{"compound": "Nb2I3Br5", "space_group": "Cm", "method": "r2SCAN+rVV10", "calculated smallest direct gap [eV]": 0.57}
{"compound": "thorium oxysulfide (ThOS)", "space_group": "P4/nmm", "method": "r2SCAN meta-GGA", "calculated band gap [eV]": 1.54, "lab value": "optical gap = 2.22 eV (at an unstated temperature, by optical absorption, on a single crystal)"}